DFT results

NbWNi2Rh2 (space group Imm2) by r²SCAN → DOS within ~0.2 eV of E_F 1.153 states/eV per atom
UAsTe (space group P4/nmm) by HSE (remark: doubtful: the cells may be in different spin or electronic states, so their differences needn't come from the stated change) → total magnetic moment per atom 0.91 μ_B/atom; vs measured: UAsTe (I4/mmm): saturation moment per atom 0.43 μB (magnetization)
rhombohedral Bi1 Sb1 Ti2 (space group R3̄m) by PBEsol+SOC → DOS within ~0.2 eV of E_F 0.909 states/eV per atom
HfMnRhGe (space group F-43m) by BEEF-vdW → lowest Γ-point phonon frequency excluding acoustic modes (imaginary reported as negative) 167.8 cm⁻¹
Na2YLaTe4 (space group P2/m) by GGA-PBEsol → calculated band gap E_g 1.20 eV
rhombohedral Al1 Au2 Ga1 O4 (space group R3̄m) by r²SCAN → average volume per atom 11.6 Å3/atom
face-centered cubic krypton by LDA → electron band mass 0.40 m₀; vs measured: electron mass 0.5 m_e (solid, from Wannier series of methyl iodide impurity, impurity absorption spectra)
tetragonal Cu5 Pb1 Sn1 (space group P4/mmm) by GGA-PBEsol → DOS within ~0.2 eV of E_F 0.319 states/eV per atom
cubic Ba2 Ir1 N6 (space group Fm3̄m) by LDA → DOS within ~0.2 eV of E_F 1.233 states/eV per atom
rhombohedral Cu1 Nb1 O3 (space group R3̄) by LDA → average volume per atom 10.9 Å3/atom; vs measured: Cu1 Nb1 O3 (C2/m): volume 13.54 Å³/atom (diffraction)
tetragonal Hf2 Ir4 Mg1 Zn1 (space group I4/mmm) by HSE → calculated band gap E_g 0.00 eV
CsLiIrCl6 (space group P312) by GGA-PBEsol → average volume per atom 29.3 Å3/atom